{"compound": "NaLi3Cu2Sn2", "space_group": "P3m1, no. 156", "method": "DFT-r2SCAN", "width of the hyperbolic energy window [eV]": 0.64, "C* (CIE L*C*h)": 3, "lightness in CIE L*a*b* colour space": 74, "a*": -3, "b*": 0.0, "minimum plasma frequency over polarization directions [eV]": 1.64}
{"compound": "ordered SnSe0.2S0.8", "space_group": "Cmc21, no. 36", "method": "DFT-HSE06", "calculated Eg^dir [eV]": 1.75, "observed": "SnSe0.2S0.8 (alloy, orthorhombic, Pnma): smallest direct gap = 1.2 eV (film, UV-Vis transmission)"}
{"compound": "DyFe2Co9", "space_group": "P4/mbm, no. 127", "method": "r2SCAN+DMFT at 600 K with a fixed double counting", "remark": "4f levels left out", "visible light transmittance of a 10 nm metal film (DMFT) [%]": 21, "band gap in the paramagnetic state (DMFT optics) [eV]": 0.0, "ratio of DMFT to DFT optical spectral weight up to 0.5 eV [%]": 78, "DMFT absorption coefficient at 5000 nm [per μm]": 34.6, "DMFT reflectance at 5000 nm [%]": 87, "DMFT solar absorptance of a flat surface [%]": 31}
{"compound": "AlSi8As", "space_group": "R3m, no. 160", "method": "DFT-HSE06", "calculated Eg^dir [eV]": 1.92, "calculated SOC-corrected band gap [eV]": 1.09}
{"compound": "2H-silicon carbide", "space_group": "P63mc, no. 186", "system": "temperature: 300", "method": "Boltzmann equation in r2SCAN+rVV10", "direction-averaged lattice thermal conductivity κL at room temperature from dispersion-corrected r2SCAN [W/(m K)]": 492.0, "smallest principal value of the lattice thermal conductivity tensor at room temperature from the Boltzmann transport equation with r²SCAN [W/(m K)]": 442.88, "κL,max/κL,min at room temperature (r2SCAN, BTE)": 1.17, "mean fractional phonon linewidth at room temperature from r²SCAN Boltzmann transport calculations [%]": 0.13, "wave-like tunneling fraction of the lattice thermal conductivity at room temperature from the Boltzmann transport equation with r2SCAN [%]": 0.01, "observed": "SiC (α, P63mc): thermal conductivity = 500 W/(m K) (298 K)"}
{"compound": "In3AsTe2", "space_group": "P-3m1, no. 164", "system": "spin-orbit: if heavy", "method": "the bands' velocities (r2SCAN, with PBEsol's spin-orbit correction)", "r2SCAN plasma energy including any spin-orbit correction [eV]": 6.04}
{"compound": "BeGeN2(112) surface", "space_group": "P-4m2, no. 115", "method": "DFT-r2SCAN", "ionisation energy [eV]": 6.23}
{"compound": "β1-Cu3Al", "method": "DFT-r2SCAN", "line resistivity at 8 nm linewidth and 300 K (square cross-section, r2SCAN with any spin-orbit coupling correction) [μΩ cm]": 11.8, "Drude momentum relaxation time of electrons at room temperature in r2SCAN, with any spin-orbit coupling correction included [fs]": 12.9, "ρph(77 K) from Ziman's formula (r2SCAN, with any SOC correction) [μΩ cm]": 0.81, "r2SCAN plasma energy including any spin-orbit correction [eV]": 9.26, "relative increase in electron-phonon resistivity with temperature at room temperature in r²SCAN (spin-orbit correction included, if any) [% per K]": 0.357, "resistivity anisotropy ρ_max/ρ_min (r2SCAN, with any spin-orbit correction)": 1.00}
{"compound": "Ti3Ir2PtBe6", "space_group": "Immm, no. 71", "method": "DFT-r2SCAN", "E_f [eV/atom]": -0.63}
{"compound": "bismuth tribromide", "space_group": "R-3c, no. 167", "method": "r2SCAN with the gap of HSE06, with independent particles", "extinction coefficient κ of the film at a wavelength of 248 nm": 2.04, "thin-film refractive index (n) at λ = 248 nm": 2.08}
{"compound": "YCrMoO6", "space_group": "P1, no. 1", "method": "DFT-r2SCAN", "remark": "the magnetic order is undecided", "net magnetization [Bohr magnetons per atom]": 0.33}
{"compound": "NaCoGe2O6", "space_group": "Cm, no. 8", "method": "DFT-r2SCAN", "average volume per atom [Å³/atom]": 11.8}
{"compound": "thallium indium diselenide", "space_group": "I4/mcm, no. 140", "method": "AMSET without the carriers' screening of phonons (r2SCAN's bands fitted to HSE06's, with spin-orbit coupling)", "electron mobility at room temperature (AMSET) [cm²/(V s)]": 25, "AMSET power factor at room temperature and optimal electron doping [μW/(cm K²)]": 2.1, "S (AMSET, ne = 10¹⁹ cm⁻³, T = 300 K) [μV K⁻¹]": -202, "peak n-type ZT at room temperature with an assumed lattice thermal conductivity": 0.05, "μe (AMSET, 300 K, second-best axis) [cm²/(V s)]": 24, "electron POP scattering rate at room temperature (undoped crystal) [per ps]": 163.5, "observed": "electron mobility = 225 cm²/(V s)"}
{"compound": "Be2SiC2", "space_group": "P-4m2, no. 115", "method": "DFT-r2SCAN", "bulk elastic modulus [GPa]": 218}
{"compound": "Li2AuAlAs2(010) surface", "space_group": "Pna21, no. 33", "method": "DFT-r2SCAN", "surface energy [J m⁻²]": 0.54}
{"compound": "chalcopyrite copper indium diselenide", "space_group": "I-42d, no. 122", "method": "DFT-r2SCAN", "net magnetization [Bohr magnetons per atom]": 0.00}
{"compound": "Mg2Hf3TiCo2Ni4Sb6", "space_group": "P3m1", "method": "DFT-r2SCAN", "bulk elastic modulus [GPa]": 124}
{"compound": "Cs2SnCl4", "space_group": "Fmm2", "method": "r2SCAN+rVV10", "net magnetization [Bohr magnetons per atom]": 0.00}
{"compound": "ordered Ga0.2Al0.8As", "space_group": "I-4, no. 82", "method": "DFT-r2SCAN", "net magnetization [Bohr magnetons per atom]": 0.00}
{"compound": "Na2InAlGe4", "space_group": "Cc", "system": "(010) surface", "method": "r2SCAN+rVV10", "surface energy [J m⁻²]": 0.84}
{"compound": "ZrNb13N", "space_group": "P4/mmm", "method": "DFT-PBEsol", "ω_log [meV]": 14.1, "intrinsic London penetration depth [nm]": 48, "ξ_clean [nm]": 18, "relative spread of the superconducting gap Δk across the Fermi surface [%]": 28, "electron–phonon coupling constant times mean square phonon energy [meV²]": 378}
{"compound": "ZnGaNOF6", "space_group": "Pnma, no. 62", "method": "r2SCAN+rVV10", "E_f [eV/atom]": -2.12}
{"compound": "CuMg3O4", "space_group": "I4/mmm", "method": "r2SCAN+U", "ρ [g/cc]": 4.46, "signed distance to the hull of all other phases (positive above) [meV per atom]": 39}
{"compound": "ThZr6Ni7In3PbBi3", "space_group": "R3, no. 146", "system": "temperature: 900, bands: hse06, carriers: electrons, doping: 19", "method": "AMSET without the carriers' screening of phonons (r2SCAN's bands fitted to HSE06's, with spin-orbit coupling)", "electron mobility at 900 K (AMSET) [cm²/(V s)]": 69, "μe (AMSET, 900 K, second-best axis) [cm²/(V s)]": 69, "Fröhlich scattering fraction for electrons in the impurity-free crystal at 900 K [%]": 98, "electron POP scattering rate at 900 K (undoped crystal) [per ps]": 43.0, "μn from AMSET at 900 K and 10¹⁹ electrons/cm³ [cm²/(V s)]": 64, "electrical conductivity at an electron concentration of 10¹⁹ cm⁻³ and 900 K (AMSET) [S/cm]": 246}